Calculations on Rb<sub>2</sub>Te (dirubidium telluride) [P6<sub>3</sub>/mmc] (external pressure of 6 GPa) with DFT-LDA yield a lowest optical phonon at the zone centre (negative if imaginary) of 51.52 cm⁻¹.
Calculations on ordered Sn<sub>0.25</sub>Ge<sub>0.25</sub>Si<sub>0.5</sub>O<sub>2</sub> [Cmm2] with GW (G0W0@PBE) yield a calculated band gap of 4.81 eV.
With DFT-LDA, we obtain for HfO2 [P42/nmc] (+2.25% biaxial strain in the (001) plane) (remark: without LO-TO splitting) a highest zone-center phonon of 669 cm⁻¹. In experiments on unstrained HfO2 (P21/c), the highest zone-centre phonon is 773 cm⁻¹ (Raman scattering).
With PET-OMat-S (machine-learned potential), we obtain for CuAlAsCl [R3m] (+2.4% biaxial strain in the (0001) plane, other dimensions held) an energy relative to the unstrained cell of 9.480 meV/atom and a mean in-plane stress, positive in tension of 2.640 GPa.
Calculations on Ni<sub>5</sub>Co<sub>4</sub>Fe<sub>3</sub> [P2/m] with GGA-PBEsol yield a formation energy of -0.04 eV per atom.
Calculations on B3AlN4 [P-43m] with GGA-PBEsol yield a static dielectric constant of 8.7.
With PBE+D3(BJ), we obtain for AuInCl4 [C2/m] (at 1 GPa) a volume of 24.3 Å³ per atom.
Calculations on Pd<sub>2</sub>PtTiSi<sub>4</sub> [Pm] with GGA-PBEsol yield a density of states within about 0.2 eV of the Fermi level of 0.546 states/eV per atom.
With HSE, we obtain for ErNbO4 [I-4m2] a largest spin moment on one atom of 2.951 μB.
With GFN1-xTB (tight binding), we obtain for wurtzite InN [P63mc] (+1.5% biaxial strain in the (10-10) plane, other dimensions held) a lowest optical phonon at the zone centre (negative if imaginary) of 68.98 cm⁻¹.
With GW (G0W0@PBE), we obtain for GeSiN<sub>2</sub>O [P2<sub>1</sub>] a calculated band gap of 5.72 eV.
With GGA-PBEsol, we obtain for TiO<sub>2</sub> (titania) [Pnma] a lattice constant a of 5.912 Å, a lattice constant b of 3.719 Å, a lattice constant c of 9.030 Å, a density of 2.672 g/cm³, a mean distance to the nearest neighbour of 1.825 Å and a shortest distance from O to its first shell of neighbours of 1.771 Å. Experiment gives TiO2 (phase not stated) a density of 4.23 g/cm³ (fully dense).
Calculations on AgNaO [I4/mmm] (under uniaxial strain of +1% in the [001] direction) with PET-MAD-S 1.6 (machine-learned potential) yield a volume of 17.1 Å³ per atom. Measurements on unstrained AgNaO (I4/mmm) find a volume of 17.43 Å³/atom (diffraction).
Calculations on MoTi<sub>4</sub>C<sub>5</sub> [R-3m] (uniaxial [0001] strain of +1.5%, laterally clamped) with PET-MAD-S 1.6 (machine-learned potential) yield an energy relative to the unstrained cell of 3.082 meV/atom and a uniaxial stress, positive in tension of 6.444 GPa.
Calculations on AlB2-type chromium diboride with BLYP (remark: not the ground state) yield a density of states within about 0.2 eV of the Fermi level of 0.731 states/eV per atom, a mean Fermi velocity of 2.905 10⁵ m/s, a spin polarisation near the Fermi level of 43.22 % and a largest spin moment on one atom of 1.445 μB. When it is measured, the ordered moment is 0.5 μB (for Cr, in a cycloidal order, by neutron scattering, on a very thin sample).
Calculations on ZrTeO4 [Cmmm] with MACE-MPA-0+D3(BJ) (machine-learned potential) yield a formation energy of -2.29 eV per atom.
Calculations on ordered Ta<sub>0.5</sub>Nb<sub>0.5</sub>Ru<sub>3</sub> [P4/mmm] with GGA-PBEsol yield a lattice constant a of 3.859 Å, a lattice constant c of 7.678 Å, a density of 12.78 g/cm³, a mean distance to the nearest neighbour of 2.722 Å, a shortest distance from Ru to its first shell of neighbours of 2.722 Å and a longest distance from Ru to its first shell of neighbours of 2.729 Å.
Calculations on W<sub>2</sub>Ta [I4/mmm] with r²SCAN yield a density of states within about 0.2 eV of the Fermi level of 0.410 states/eV per atom and a mean Fermi velocity of 7.321 10⁵ m/s.
Calculations on CoMn [P4/mmm] (ε<sub>biax</sub> = -1% in the (110) plane) with GGA-PBEsol yield a density of states at the Fermi level of 1.072 states/eV per atom, a mean Fermi velocity of 3.629 10⁵ m/s, a spin polarisation near the Fermi level of 35.14 %, a largest spin moment on one atom of 0.833 μB, an energy relative to the unstrained cell of 2.987 meV/atom and a mean in-plane stress, positive in tension of -4.737 GPa.
With MACE-MPA-0 (machine-learned potential), we obtain for ordered Ba<sub>2</sub>Hf<sub>1.5</sub>Zr<sub>0.5</sub>O<sub>5</sub>S [P4mm] a volume of 16.8 Å³ per atom.
With DFT-LDA, we obtain for AuCdSb [P4/nmm] (external pressure of 2 GPa) a change in volume of -2.510 %.
With GGA-PBE, we obtain for ordered In<sub>0.8</sub>Al<sub>0.2</sub>As [I-4] a density of 5.059 g/cm³, a mean distance to the nearest neighbour of 2.581 Å, a lattice constant a of 9.628 Å, a lattice constant c of 6.096 Å and a mean distance from the As site to its 4 nearest neighbours of 2.640 Å.
With r²SCAN, we obtain for WC-type molybdenum mononitride [P-6m2] (remark: doubtful: it includes the strain energy of another functional's geometry) an energy relative to the P63/mmc structure of 92.21 meV/atom.
Calculations on HfSn3O8 [P-4m2] with GGA-PBE yield a density of 7.793 g/cm³, a mean distance to the nearest neighbour of 2.050 Å, a lattice constant a of 3.596 Å, a lattice constant c of 10.92 Å and a mean distance from the Sn site to its 4 nearest neighbours of 2.055 Å.